Calculated properties

orthorhombic K2Ba5Sb3As [Cmcm] by r2SCAN => shear elastic modulus 9 GPa, elastic modulus 23 GPa
trigonal In4AsSe [P-3m1], spin-orbit: if heavy by phonons alone in r2SCAN, at 300 K => phonon-limited electrical resistivity at 300 K (r2SCAN, including any spin-orbit correction) 26.66 μΩ cm, r2SCAN electron mean free path at 300 K, including any spin-orbit correction 8.7 nm
orthorhombic NdLuSc2O6 [Pmc2_1] by r2SCAN => calculated density 6.75 g/cm^3, energy above the convex hull of competing phases 33 meV atom⁻¹
LiNbWO6 [R3] by r2SCAN => optical dielectric constant 5.15, minimum optical phonon frequency at q = 0 127 cm-1, highest Γ-point phonon frequency including LO–TO splitting 985 cm-1, average frequency ω_avg of the polar lattice vibrations 168 cm-1
rhombohedral CeTiN2 [R-3m] by r2SCAN+DMFT at 600 K with no U on the anions and no 4f levels on trivalent Ce, paramagnetic, from the conductivity under 0.5 eV => DMFT plasma energy from the partial conductivity sum rule with a cutoff of 0.5 eV 5.48 eV
hexagonal distrontium iridium tetroxide (Sr2IrO4) [P-62m] by HSE06 => calculated lowest direct bandgap 1.59 eV; vs experimental value: Sr2IrO4 (layered perovskite, K2NiF4-derived, I41/acd): smallest direct gap = 0.43 eV (single crystal, 10 K, spectroscopic ellipsometry)
K2Se5 [C2/m] by HSE06 => calculated lowest direct bandgap 1.77 eV, calculated band gap including spin-orbit coupling 1.34 eV
trigonal GeSbTe [P-3m1] by r2SCAN+rVV10, for the best-conducting or the mean polarisation (remark: above a zero of ε1 at 0.31 eV that is too damped to count) => lowest plasmon resonance energy (max-conductivity or avg. polarization) 16.15 eV